Compound; Symmetry; Functional; Remark; Result; measured
Ta2NbCN2; Cm, no. 8; PET-OMat-S (machine-learned potential); -; "GH 168.4 GPa; E_Hill 423.9 GPa; highest Gamma-point phonon wavenumber of the calculated cell 756.6 cm-1; total-energy difference E − E(ordered Amm2) -2.393 meV/atom"; -
HfSi2O6; C2, no. 5; PBE; -; "GH 23.10 GPa; E_Hill 54.25 GPa"; -
GeSi6C7; R3m, no. 160; SevenNet-0 (machine-learned potential); -; "GH 118.0 GPa; E_Hill 296.2 GPa; c11 376.0 GPa; c12 142.9 GPa; c13 91.52 GPa; c33 406.4 GPa"; -
Ba2TiRuO6; Fm-3m, no. 225; SevenNet-l3i5 (machine-learned potential); -; "GH 84.52 GPa; E_Hill 215.4 GPa; c11 267.3 GPa; c12 104.7 GPa; c44 86.73 GPa; Voigt-Reuss-Hill Poisson ratio ν_VRH 0.274"; -
NiAg9; P-6m2, no. 187; EAM (force field); -; "GH 32.10 GPa; E_Hill 87.62 GPa; c11 159.8 GPa; c12 95.37 GPa; c13 71.37 GPa; c33 175.3 GPa"; -
HfTa3O8; Immm, no. 71; SevenNet-l3i5 (machine-learned potential); -; "GH 70.08 GPa; E_Hill 192.0 GPa"; -
cubic perovskite PbZrO3; -; PET-OMat-S (machine-learned potential); -; "GH 77.78 GPa; E_Hill 199.9 GPa; c11 292.9 GPa; c12 86.41 GPa; c44 64.27 GPa; Voigt-Reuss-Hill Poisson ratio ν_VRH 0.285"; C11 = 212.3 GPa (cubic perovskite, single crystal, paraelectric phase, about 151 K above the antiferroelectric transition, Brillouin light scattering), C44 = 62.6 GPa (cubic perovskite, single crystal, paraelectric phase, close to the antiferroelectric transition temperature, Brillouin light scattering)
Mn3Pd; Pm-3m, no. 221; SevenNet-l3i5 (machine-learned potential); not the ground state; "GH 64.84 GPa; E_Hill 181.6 GPa; c11 361.9 GPa; c12 272.9 GPa; c44 83.50 GPa; Voigt-Reuss-Hill Poisson ratio ν_VRH 0.400"; -
Sr2TiNbO6; P4/mmm, no. 123; SevenNet-l3i5 (machine-learned potential); -; "GH 81.06 GPa; E_Hill 208.6 GPa; c11 308.7 GPa; c12 95.08 GPa; c13 91.64 GPa; c33 294.3 GPa"; -
IrPtSi2; Pmn21, no. 31; SevenNet-0 (machine-learned potential); -; "GH 33.87 GPa; E_Hill 95.07 GPa; Voigt-Reuss-Hill Poisson ratio ν_VRH 0.403; longitudinal wave speed cL in a polycrystal 4.127 km/s; transverse elastic wave velocity in the polycrystal 1.661 km/s; Debye temperature from elastic wave velocities 227.1 K"; -
zincblende ZnS; F-43m, no. 216; r2SCAN; -; "GH 36.63 GPa; E_Hill 95.31 GPa; c11 109.3 GPa; c12 65.08 GPa; c44 51.35 GPa"; shear modulus = 32.3 GPa (sphalerite, isotropic polycrystalline average), Young's modulus = 74 GPa (polycrystal, standard CVD), C11 = 100 GPa (sphalerite, single crystal, 298 K), C12 = 65.3 GPa (cubic, 293 K), C44 = 46.13 GPa (sphalerite, 298 K)
RbNaTa2O6; P4/mmm, no. 123; SevenNet-l3i5+D3(BJ) (machine-learned potential); -; "GH 104.5 GPa; E_Hill 265.4 GPa; c11 420.9 GPa; c12 80.24 GPa; c13 73.29 GPa; c33 432.6 GPa"; -
LaB6; Pm-3m, no. 221; MACE-MPA-0 (machine-learned potential); -; "GH 104.3 GPa; E_Hill 267.0 GPa; c11 417.9 GPa; c12 94.19 GPa; c44 77.15 GPa; Voigt-Reuss-Hill Poisson ratio ν_VRH 0.280"; Young's modulus = 402 GPa, C11 = 453.3 GPa (single crystal, 300 K, sound velocity), C12 = 18.2 GPa (single crystal, 300 K, sound velocity), C44 = 90.1 GPa (single crystal, 300 K, sound velocity), Poisson's ratio = 0.2
6H-SiC; P63mc, no. 186; PET-OMat-S (machine-learned potential); -; "GH 184.6 GPa; E_Hill 429.3 GPa; c11 480.5 GPa; c12 105.2 GPa; c13 51.50 GPa; c33 531.5 GPa"; shear modulus = 183 GPa (α (mainly 6H), ceramic, pressureless sintered with B, residual graphite, density 3.163 g/cm3, ultrasonic wave speeds), Young's modulus = 450 GPa (α (6H)), C11 = 500 GPa (6H, single crystal, 298 K, mixed polytype specimen, predominantly 6H), C12 = 111 GPa (6-layer polytype, single crystal, 300 K), C13 = 52 GPa (6-layer polytype, single crystal, 300 K), C33 = 553 GPa (6-layer polytype, single crystal, 300 K)
wurtzite MgTe; P63mc, no. 186; PBE; -; "GH 12.07 GPa; E_Hill 32.37 GPa; c11 51.30 GPa; c12 27.68 GPa; c13 23.13 GPa"; -
SrZrNi4Si4; P4mm, no. 99; SevenNet-l3i5 (machine-learned potential); -; "GH 38.78 GPa; E_Hill 103.4 GPa; c11 167.8 GPa; c12 61.55 GPa; c13 88.19 GPa; c33 119.6 GPa"; -